* Cs<sub>2</sub>InAcBr<sub>6</sub> (P2<sub>1</sub>/c, No. 14): r²SCAN+rVV10 volume 41.7 Å^3/atom
* ScAs (P6<sub>3</sub>/mmc, No. 194): r2SCAN volume 21.1 Å^3/atom; vs observed: ScAs (Fm-3m): volume = 20.39 Å³/atom (diffraction)
* CsGa7 (R-3m): r2SCAN volume 23.0 Å^3/atom; vs observed: volume = 22.97 Å³/atom (diffraction)
* CsZnNpSe<sub>3</sub> (Cmcm, No. 63): r²SCAN+rVV10 volume 31.0 Å^3/atom
* Ca2Au3 (Immm): r2SCAN volume 23.1 Å^3/atom
* MoCoSi (Pnma, No. 62): r2SCAN volume 12.4 Å^3/atom
* Cs<sub>4</sub>Hg<sub>3</sub>Br<sub>10</sub> (I4/mmm, No. 139): r²SCAN+rVV10 volume 35.9 Å^3/atom
* Fr<sub>2</sub>PbBr<sub>2</sub>Cl<sub>2</sub> (I4/mmm, No. 139): r²SCAN+rVV10 volume 41.1 Å^3/atom
* Hf6Ni7Ga16 (Fm-3m): r2SCAN volume 14.7 Å^3/atom
* Ba<sub>6</sub>S<sub>5</sub> (C2/m, No. 12): r²SCAN+rVV10 volume 35.3 Å^3/atom
* RhAl<sub>8</sub> (I4/mmm, No. 139): r2SCAN volume 15.3 Å^3/atom
* Mn<sub>3</sub>Ga (P4mm, No. 99): r2SCAN volume 14.2 Å^3/atom
* La2SnSe4 (C2/m): r²SCAN+rVV10 volume 32.1 Å^3/atom
* Zr2Fe3Al (R-3m): r2SCAN volume 15.3 Å^3/atom
* CoSO4 (P3121): r²SCAN+U volume 13.2 Å^3/atom; vs observed: CoSO4 (Pnma): volume = 11.45 Å³/atom (diffraction)
* NpHfSe<sub>4</sub> (Imma, No. 74): r²SCAN+rVV10 volume 28.9 Å^3/atom
* Pd7InAs2 (I4/mmm): r2SCAN volume 16.4 Å^3/atom
* Ba<sub>2</sub>GaSbS<sub>5</sub> (Cmc2<sub>1</sub>, No. 36): r²SCAN+rVV10 volume 26.1 Å^3/atom
* Co<sub>4</sub>Ge<sub>5</sub> (P2<sub>1</sub>/m, No. 11): r2SCAN volume 13.4 Å^3/atom
* Mg<sub>2</sub>RhAu<sub>4</sub> (I4/mmm, No. 139): r2SCAN volume 18.0 Å^3/atom
* LaGa<sub>2</sub>Al<sub>2</sub> (I4/mmm, No. 139): r2SCAN volume 20.3 Å^3/atom
* HfTiCSe (P-6m2, No. 187): r2SCAN volume 14.7 Å^3/atom
* K<sub>3</sub>Pu<sub>2</sub>ZrSe<sub>6</sub> (C2/m, No. 12): r²SCAN+rVV10 volume 28.5 Å^3/atom
* Na2BeH4 (Pnma): r2SCAN volume 10.4 Å^3/atom